[r2SCAN] Hf₂TiVO₈ (space group C2/m): mean distance between the vanadium site and the 6 closest atoms = 1.963 Å
[HSE06] HfTiZr₂O₂ (space group Cm): density of states within about 0.4 eV of the Fermi energy = 0.255 states/eV per atom
[PBEsol] FeTi₂S₄ (space group F4̄3m), +3% biaxial strain in the (111) plane: density of states within about 0.4 eV of the Fermi energy = 0.924 states/eV per atom, max. atomic spin moment ms = 2.564 Bohr magnetons, strain energy = 13.80 meV atom⁻¹, ⟨σ∥⟩ (tension positive) = 4.424 GPa
[HSE06] dihafnium silicide (Hf₂Si) (space group I4/mcm): elastic stiffness c33 = 287.5 GPa, elastic stiffness c44 = 124.8 GPa, Poisson's ratio from the Hill-averaged bulk and shear moduli = 0.203, longitudinal wave velocity of the polycrystalline aggregate = 5.078 km s⁻¹, polycrystalline transverse sound velocity = 3.101 km s⁻¹, Debye temperature from elastic constants = 384.2 K
[MGGAC] Ga₃Al₃N₅P (space group Pmm2): density of states within about 0.4 eV of the Fermi energy = 0.021 states/eV per atom
[HSE06] Al₂Se₃S₂ (space group Cm): volume = 24 Å³/atom
[SevenNet-0 (machine-learned potential)] Cd₂Hg₂STe₃ (space group P3m1), -1% biaxial strain in the (0001) plane: volume = 34 Å³/atom
[SevenNet-0 (machine-learned potential)] MnCo₂PtNi₄ (space group P4/mmm): polycrystalline shear modulus in the Voigt-Reuss-Hill approximation = 63.00 GPa, VRH-averaged elastic modulus E = 172.1 GPa, elastic stiffness c11 = 265.5 GPa, elastic stiffness c12 = 198.8 GPa, elastic stiffness c13 = 183.7 GPa, elastic stiffness c33 = 260.3 GPa
[SCAN+rVV10] carbon diselenide (CSe₂) (space group Pbcn) (remark: doubtful): electron effective mass m* = 1.34 m0
[r2SCAN] In4GeS3 (space group I4/mmm), at 0.5 GPa: relative volume change = -0.725 %
[HSE06] SrMg2Hg2 (space group I4/mmm), +0.8% biaxial strain in the (100) plane: calculated energy band gap = 0.0 eV
[SevenNet-l3i5 (machine-learned potential)] Ce2O3 (space group P-3m1), -4.5% biaxial strain in the (11-20) plane, other dimensions held: strain energy = 54.54 meV atom⁻¹, ⟨σ∥⟩ (tension positive) = -13.85 GPa
[r2SCAN] AgIn₅ (space group I4/mcm): E_f = 0.0 eV atom⁻¹
[r2SCAN] Cd₂GeSe₄ (space group Fmm2): ΔE vs. I4̄ order = 0.331 meV atom⁻¹
[MACE-MPA-0 (machine-learned potential)] HfPdCdAl (space group F4̄3m): polycrystalline shear modulus in the Voigt-Reuss-Hill approximation = 21.13 GPa, VRH-averaged elastic modulus E = 59.93 GPa, elastic stiffness c11 = 128.0 GPa, elastic stiffness c12 = 118.3 GPa, elastic stiffness c44 = 49.56 GPa, Poisson's ratio from the Hill-averaged bulk and shear moduli = 0.418
[PBEsol] MgLi₂SiS₄ (space group I4̄2m): unit-cell parameter a = 5.373 Å, unit-cell edge length c = 10.92 Å, mass density = 2.048 g/cm³, mean NN distance = 2.242 Å
[MS-PBEl] RuCo₂CuAl₄ (space group I4/mmm), +1.5% biaxial strain in the (001) plane: density of states within about 0.2 eV of the Fermi energy = 0.392 states/eV per atom
[rev-vdW-DF2] SnSc₂Se₄ (space group R3̄m): harmonic mean of the directional hole effective masses = 0.584 m0
[GFN1-xTB (tight binding)] WS2 (space group P-6m2), at 4.5 GPa: harmonic mean of the directional hole effective masses = 0.869 m0; vs experiment: WS2 (single layer, P63/mmc): hole mass = 0.4 m_e (monolayer, film, 110 K, ARPES)
[PBEsol+DMFT] HfFe₂Al (space group P4/mmm), P4/mmm order with 33% unlike pairs: largest long-lived d-shell local moment in the paramagnetic state = 0.395 Bohr magnetons, instantaneous d-shell moment (maximum over sites) = 1.705 Bohr magnetons, quasiparticle mass enhancement 1/Z = 1.507
[PBEsol] Ba₂SbBr (space group R3̄m): lowest zone-centre optic mode frequency (negative when imaginary) = 63.31 cm^-1
[PBEsol] NaMgSbCl₆ (space group P312): polycrystalline shear modulus in the Voigt-Reuss-Hill approximation = 8.78 GPa, VRH-averaged elastic modulus E = 23.08 GPa, elastic stiffness c11 = 42.23 GPa, elastic stiffness c12 = 22.30 GPa, elastic stiffness c13 = 12.54 GPa
[TASK] NaLi₂CrO₄ (space group I4̄2m), at 5 GPa: net magnetization = 0.1 μB/atom
[v2-sregTM] Cu₃AsSe₄ (space group I4̄2m): density of states within about 0.2 eV of the Fermi energy = 0.271 states/eV per atom